Compound & Symmetry & System & Functional & Remark & Result & observed \\
\hline
LaY5Al4 & P4/mmm & - & HISS & - & D(E) averaged from about 0.2 eV below to about 0.2 eV above EF 0.476 states/eV per atom & - \\
In7As2Sb5 & R3m & +1.5% uniaxial strain along [11-20], other dimensions held & DFT-HSE06 & - & calculated energy gap 0.00 eV & - \\
NbTi5C3N3 & P4mm & - & PET-MAD-S 1.6 (machine-learned potential) & without LO-TO splitting & maximum zone-center phonon frequency (no LO-TO splitting) 623 1/cm & - \\
zinc monoselenide & P3m1 & under biaxial strain of +2% in the (0001) plane & Stillinger-Weber (force field) & - & strain energy per atom 6.654 meV per atom; mean in-plane normal stress in the tension-positive convention 2.394 GPa & - \\
Ag2Pd3Zn & P4/mmm & - & SevenNet-0 (machine-learned potential) & without LO-TO splitting & maximum zone-center phonon frequency (no LO-TO splitting) 187 1/cm & - \\
copper(I) tetracyanoborate & P-43m & - & HSE06+BSE & - & lowest direct exciton binding energy 1.580 eV; EX (lowest bright state) 3.434 eV; refractive index at λ = 589 nm from the Bethe–Salpeter equation 1.954 & - \\
Cu2In3 & P-3m1 & - & DFT-r2SCAN & without LO-TO splitting & maximum zone-center phonon frequency (no LO-TO splitting) 168 1/cm & - \\
Ir3Ga & I4/mcm & - & DFT (LDA) & - & calculated energy gap 0.00 eV & - \\
Ti3Ni & P4/mmm & - & DFT-r2SCAN & - & D(E) averaged from about 0.2 eV below to about 0.2 eV above EF 1.090 states/eV per atom; mean magnitude of the group velocity on the Fermi surface 2.356 10⁵ m/s; polarization-averaged intraband plasma energy 3.550 eV; Drude ħω_p (ab-plane component) 3.790 eV; intraband plasma energy for polarisation parallel to the c axis 3.014 eV; directionally averaged resistivity–mean free path product 11.24 10⁻¹⁶ Ω m² & - \\
ZnS & P63mc & -0.5% uniaxial strain along [1-100] & DFT-PBEsol & - & volume 19.2 Å³ per atom & unstrained ZnS (16-layer polytype, P63mc): volume = 19.78 Å³/atom (diffraction) \\
RuCu7 & P4/mmm & - & DFT-r2SCAN & - & E_f 0.15 eV atom⁻¹ & - \\
Ca2IrPdZn & Cm & - & optPBE-vdW & - & volume 21.2 Å³ per atom & - \\
LaMg & Cmcm & - & SG4 & - & volume 29.9 Å³ per atom & LaMg (Pm-3m): volume = 31.17 Å³/atom (diffraction) \\
Mg2SeTe & R-3m & under biaxial strain of -2.4% in the (0001) plane, other dimensions fixed & DFT-PBEsol & - & strain energy per atom 13.15 meV per atom; mean in-plane normal stress in the tension-positive convention -3.684 GPa & - \\
In5AlAs2Sb4 & P3m1 & under biaxial strain of +2% in the (0001) plane & DFT-PBEsol & - & volume 32.3 Å³ per atom & - \\
rock-salt BaO & Fm-3m & +1% biaxial strain in the (110) plane & TASK & - & calculated energy gap 3.33 eV & unstrained BaO (Fm-3m): band gap = 3.9 eV \\
Au2Cu & C2/m & - & DFT-PBEsol & - & volume 15.2 Å³ per atom & - \\
Cr3Ru & Immm & - & DFT (LDA) & doubtful: it includes the strain energy of another functional's geometry & E_f 0.13 eV atom⁻¹ & - \\
Cs2TlVSe4 & I-42m & uniaxial strain ∥ [110]: -2.25%, transverse dimensions constant & DFT-HSE06 & - & mean nearest-neighbor separation 2.693 Å; shortest Se–neighbor distance in the first coordination shell 2.269 Å; longest Se bond length in the first coordination shell 2.273 Å & - \\
Mn2B & I4/mcm & +2% biaxial strain in the (100) plane & DFT-PBEsol & without LO-TO splitting & maximum zone-center phonon frequency (no LO-TO splitting) 624 1/cm & - \\
Fr4K2I5Br & C2/m & - & DFT-PBEsol & - & direction-averaged optical dielectric constant 2.954; long-wavelength index of refraction (isotropic average) 1.719 & - \\
CdZn3S2Se2 & Amm2 & - & DFT (LDA) & - & lowest zone-centre optic mode frequency (negative when imaginary) 41.61 1/cm & - \\
CoPtCu10 & C2/m & - & PBEsol+DMFT & - & largest local d moment surviving at long times in the paramagnet 1.485 μ_B; largest instantaneous d-shell moment m_inst 1.768 μ_B; quasiparticle mass renormalisation 4.021 & - \\
K6Au2SeS3 & R3 & - & r2SCAN+D3(BJ)-ATM & - & direction-averaged optical dielectric constant 3.379; long-wavelength index of refraction (isotropic average) 1.838; signed birefringence (nε − nω) 0.329 & - \\
SrN6 & Fddd & - & DFT-HSE06 & - & calculated minimum direct energy gap 5.007 eV & - \\
Pb2AlNbO6 & Fm-3m & - & SevenNet-0 (machine-learned potential) & - & E_f -2.12 eV atom⁻¹ & - \\
Ti2WCu6 & P6/mmm & - & DFT-PBEsol & - & intrinsic resistivity at 300 K 16.7 uOhm cm & - \\
In2Al5As4Sb3 & R3m & with the lattice vectors of Ga2Al5As4Sb3 & DFT-HSE06 & - & calculated minimum direct energy gap 0.546 eV & - \\
Cs3Rb2CuSb2 & R-3m & - & DFT-r2SCAN & - & calculated minimum direct energy gap 1.700 eV & - \\
SnSi3 & R3m & +1.6% biaxial strain in the (0001) plane & DFT-r2SCAN & - & volume 24.1 Å³ per atom & - \\
CuGa2AsS2 & I-4m2 & - & DFT (LDA) & - & E_f -0.54 eV atom⁻¹ & - \\
Y3SbBi2 & P-3m1 & - & OFR2 & - & E_f -1.14 eV atom⁻¹ & - \\